DFT results

## Ca2HgBr6 (space group C2/m)
r2SCAN+D3(BJ) results
lattice constant a: 14.47 Å
lattice constant b: 4.167 Å
lattice constant c: 9.586 Å

## BaGe7P12 (space group R-3), Pb_Ge center (6-fold site), 7.14% Pb
hybrid DFT (HSE06) results
lattice constant a: 12.80 Å
lattice constant c: 9.342 Å
mean distance from the doped site to its 6 nearest neighbours: 2.763 Å
change in volume per atom: 1.754 %

## NbRh (space group P4/mmm), In_Nb center, 6.25% In
hybrid DFT (HSE06) results
density of states within about 0.4 eV of the Fermi level: 0.655 states/eV per atom

## Cs2KNiF6 (space group Fm-3m), Sr_Cs center, 1 in 8
hybrid DFT (HSE06) results
density of states within about 0.4 eV of the Fermi level: 0.070 states/eV per atom
spin polarisation near the Fermi level: -100 %
net spin moment of the cell: 7 μB
largest spin moment on one atom: 2.092 μB

## Hf3S4SeTe (space group Cm), two-dimensional crystal, 1 layer
r2SCAN+D3(BJ)-ATM results
cleavage energy: 0.24 J/m²

## TiTa5Al2C4 (space group P-3m1)
PBEsol+DMFT results
largest lasting moment of a d shell in the paramagnet: 0.021 μB
largest instantaneous moment of a d shell: 1.518 μB

## A15 V3Pt
DFT (r2SCAN) results
lattice constant a: 4.783 Å
expt.: a = 4.808 Å (diffraction)

## LaCu2GeSi (space group I4mm), In substituting for Si, 1 in 5
HISS results
density of states within about 0.4 eV of the Fermi level: 0.247 states/eV per atom

## Hf2AgCu (space group P4mm), (110) surface, 14.1 Å film
BLYP results
remark: doubtful: it includes the strain energy of another functional's geometry
surface energy: 1.21 J/m²

## Ba4Sc3O10 (space group I4/mmm), La_Ba center (12-fold site), 1 in 8
DFT (r2SCAN) results
density of states within about 0.4 eV of the Fermi level: 0.902 states/eV per atom

## FrLuS2 (space group R-3m), (11-20) surface, 4.0 Å film
r2SCAN+SOC results
electron affinity: 1.85 eV

## Cu3O2F2 (space group P21/c)
DFT (r2SCAN) results
remark: doubtful: two programs disagree under PBEsol
magnetic moment: 0.43 μB per atom

## SrMg2CrN4 (space group Pmn21), S_N center (site 1 of 3), 1 in 16
DFT-PBEsol results
theoretical gap between filled and empty levels: 0.000 eV

## Zr5GaSn2 (space group C2/c), neutral Zr_Sn center, 32-atom cell, from the pure elements
r2SCAN+SOC results
remark: doubtful: it includes the strain energy of another functional's geometry
formation energy: 2.36 eV

## GeSSe (space group Pccm)
mBJ results
electron effective mass: 0.66 electron masses

## TaWSi4 (space group C2/m), neutral Ta vacancy, 36-atom cell
r2SCAN+SOC results
density of states within about 0.4 eV of the Fermi level: 0.275 states/eV per atom

## ZrNbW2N4 (space group P-6m2)
HISS results
density of states within about 0.4 eV of the Fermi level: 0.182 states/eV per atom

## Ag4CuIn (space group P4/mmm), neutral Cu vacancy, 24-atom cell, from the pure elements
DFT (r2SCAN) results
formation energy: 0.34 eV

## TiIrCoSi (space group F-43m)
SevenNet-0 (machine-learned potential) results
remark: not the ground state
formation energy: -0.78 eV per atom

## BeAgVO4 (space group I-4), neutral Be-on-Ag antisite, 35-atom cell, from the pure elements
DFT-PBEsol results
formation energy: -1.21 eV

## Ba2LaZrO6 (space group C2/m), neutral Vac_Ba center, 30-atom cell, from the pure elements
DFT-PBEsol results
remark: doubtful: a reported test of magnetic order or of stability may not show what is said of it
formation energy: 6.97 eV

## Ca2La4As3N2 (space group I4/mmm), neutral Vac_As center (8-fold site), 33-atom cell
hybrid DFT (HSE06) results
density of states within about 0.4 eV of the Fermi level: 0.225 states/eV per atom

## Cd5Se3Te2 (space group Imm2)
TPSS results
remark: doubtful: it includes the strain energy of another functional's geometry
formation energy: -0.51 eV per atom

## LaC8 (space group P6/mmm), (10-10) surface, 8.6 Å film
DFT (r2SCAN) results
mean distance to the nearest neighbour: 1.544 Å
distance between the film's outermost nuclei: 8.190 Å
shortest distance between two atoms: 1.420 Å